First-principles data

r2SCAN meta-GGA run on monocalcium aluminate(10-10) slab in #182 (remark: perhaps lowered by a distortion) finished: γ_surf = 1.15 J/m^2
r2SCAN meta-GGA run on KHf3Te6(001) slab in #12 finished: vacuum work function = 2.18 eV
r2SCAN+rVV10, from the Fermi surface run on Sc3Si2 in #127 finished: ⟨ωp⟩ = 2.56 eV
G0W0@r2SCAN run on geikielite (MgTiO3) in R-3 finished: computed smallest direct gap from G₀W₀, neglecting the electron–hole interaction = 6.01 eV
r2SCAN+DMFT at 600 K with a fixed double counting, paramagnetic, from the conductivity under 0.5 eV run on MnRhAl2 in #139, double counting: fixed, bands: r2scan, kelvin: 600, wavelength: 5000 finished: ħω_p (DMFT, σ(ω) integrated from 0 to 0.5 eV) = 3.79 eV
r2SCAN+U run on Fe4O5 in #63 finished: lowest optical phonon frequency at Γ = 47 1/cm
r2SCAN meta-GGA run on Ga2GeS in I-42d finished: largest eigenvalue of κ_lat (r2SCAN, phonon BTE, T = 300 K) = 9.36 W/m·K
r2SCAN, harmonic run on CaCu3Zn2 in P6/mmm finished: lowest zone-centre optical mode frequency calculated with r2SCAN (negative if imaginary) = 68 1/cm, maximum Γ-point phonon frequency ω_max (r²SCAN, no non-analytic term correction) = 246 1/cm, lowest phonon frequency at cell-doubling wave vectors from r2SCAN (negative values denote imaginary modes) = 60 1/cm, frequency of the most unstable phonon mode from r2SCAN (negative, or 0 if all modes are stable) = 0 1/cm, highest lattice vibrational frequency from the r2SCAN meta-GGA = 262 1/cm, r2SCAN phonon frequency averaged over all modes = 150 1/cm
the Boltzmann equation for a metal (on r2SCAN's electron-phonon coupling, with PBEsol's spin-orbit correction) run on Hf3C2N in Immm, spin-orbit: if heavy finished: phonon-limited electrical resistivity at 300 K (r2SCAN, including any spin-orbit correction) = 11.53 μΩ·cm, phonon-limited resistivity at 300 K along the most conductive direction (r2SCAN, with any spin-orbit correction) = 10.63 μΩ·cm, maximum-to-minimum directional resistivity ratio from r2SCAN with any spin-orbit coupling correction = 1.17, r2SCAN electron mean free path at 300 K, including any spin-orbit correction = 12.4 nm, Drude momentum relaxation time of electrons at 300 K in r2SCAN, with any spin-orbit coupling correction included = 12.6 fs, r2SCAN resistivity of a square wire of width 8 nm at 300 K, including any spin-orbit correction = 18.6 μΩ·cm
r2SCAN+rVV10 run on Sc5Pd4Si6(013) slab in #71 finished: vacuum work function = 3.74 eV
Boltzmann equation in the hybrid HSE06 run on SrThV2O8 in #119 finished: κC/(κP + κC) at 300 K (phonon BTE, HSE06) = 4.37 %, max-to-min anisotropy ratio of the phonon thermal conductivity at 300 K from HSE06 BTE calculations = 1.31, lattice thermal conductivity along the least conductive direction at 300 K (BTE, HSE06) = 5.58 W/m·K, mode-averaged relative phonon linewidth ⟨Γ/ω⟩ (HSE06 + BTE, 300 K) = 2.03 %, average lattice thermal conductivity at 300 K (HSE06) = 6.2 W/m·K
r2SCAN meta-GGA run on L12 Pt3Ag finished: rms Fermi velocity = 5.39 10⁵ m/s, plasma frequency ωp along a = 6.48 eV, unscreened plasma frequency along b = 6.48 eV, plasma frequency for light polarized along c = 6.48 eV
r2SCAN meta-GGA run on Tc3Ru(221) slab in #221 finished: γ_surf = 2.73 J/m^2
r2SCAN meta-GGA run on Zr3PbO in #63 finished: mass density = 8.84 g/cm³, formation energy ΔEcp relative to the most competing phases = 119 meV per atom, E_coh = 5.79 eV/atom, electronic DOS g(EF) = 0.70 per eV per atom
HSEsol run on NiAs-type magnesium telluride in #194 finished: V/N = 25.6 Å³/atom [lab value: MgTe (P63mc): volume 32.42 Å³/atom (diffraction)]
strained cells' levels (r2SCAN, without spin-orbit coupling) run on CdIn2GeN4 in #31, temperature: 300, bands: hse06, carriers: holes, doping: 19 finished: deformation potential constant for holes = 1.5 eV